DFT results

We ran EAM (force field) on intermetallic Fe2CoPdNi4 [No. 12] (+0.75% uniaxial strain along [010]) and found that its strain energy is 0.161 meV per atom and its uniaxial stress σ (positive in tension) is 0.605 GPa.

When the gallium aluminum sulfide GaAlS3 [No. 12] is calculated with PBE, the calculated smallest valence-to-conduction band gap at the same k-point is 1.410 eV.

When the indium aluminum nitride InAlN2 [No. 123] is calculated with PET-OMat-S (machine-learned potential), the ΔEf is -0.23 eV per atom.

When intermetallic Ag2CdTl [No. 25] (-1% uniaxial strain along [100]) is calculated with PBE, the density of states N(E) averaged over approximately EF ± 0.2 eV is 0.308 states/eV per atom and the uniaxial stress σ (positive in tension) is -0.507 GPa.

We ran LAK on Ta2TiC3 [Immm] and found that its density of states N(E) averaged over approximately EF ± 0.2 eV is 0.284 states/eV per atom.

Measurements on FeB4 (Pnnm) find a = 4.579, b = 5.298, c = 2.999 Å (diffraction, on the paper's own axes). We ran PBEsol on orthorhombic iron tetraboride (at 10 GPa) and found that its a is 4.416 Å, its b-axis length is 5.242 Å, its length of lattice vector c is 2.955 Å, its calculated density is 4.812 g/cm3, its ⟨dNN⟩ is 1.747 Å and its shortest center-to-vertex distance in the Fe coordination polyhedron is 1.976 Å.

In experiments on CsYHgSe3 (Cmcm), the band gap is 2.54 eV (single crystal, (001) face, single-crystal optical absorption). We ran r²SCAN on the cesium yttrium mercury selenide CsYHgSe3 [No. 63] and found that its calculated smallest valence-to-conduction band gap at the same k-point is 1.841 eV.

We ran SevenNet-0 (machine-learned potential) on intermetallic BaHfNi4Al6 [No. 191] and found that its wavenumber of the lowest-lying optical phonon at the Brillouin zone centre (negative if imaginary) is -47.55 cm-1.

We ran PBEsol on B20 cobalt monosilicide [No. 198] (-1.5% uniaxial strain along [110]) and found that its calculated band-gap energy is 0.00 eV.

We ran r²SCAN+rVV10 on LaOBiS2 [P4/nmm] and found that its wavenumber of the lowest-lying optical phonon at the Brillouin zone centre (negative if imaginary) is -78.78 cm-1.

When the strontium hafnium zirconium oxide Sr2HfZrO6 [No. 87] (-0.5% biaxial strain in the (001) plane) is calculated with PBE, the orientationally averaged effective hole mass (harmonic average) is 2.333 mₑ, the strain energy is 0.746 meV per atom and the ⟨σ∥⟩ (tension positive) is -1.434 GPa.

We ran Stillinger-Weber (force field) on the cadmium mercury sulfide CdHgS2 [No. 156] and found that its volume is 25.0 Å^3/atom.

When the scandium aluminum oxide Sc3AlO6 [No. 8] (on the lattice of Ga3AlO6) is calculated with PBEsol, the calculated smallest valence-to-conduction band gap at the same k-point is 2.335 eV.

When HgZn3SeSTe2 [No. 8] is calculated with Stillinger-Weber (force field) (remark: without LO-TO splitting), the highest phonon wavenumber at q = 0 (without LO–TO splitting) is 404 cm-1.

When intermetallic IrPt [No. 221] is calculated with PW91, the density of states N(E) averaged over approximately EF ± 0.2 eV is 1.536 states/eV per atom and the average Fermi velocity is 3.586 10⁵ m/s.

When the scandium indium oxide ScInO3 [No. 161] (-4.5% biaxial strain in the (0001) plane) is calculated with PBE, the strain energy is 52.30 meV per atom and the ⟨σ∥⟩ (tension positive) is -15.23 GPa.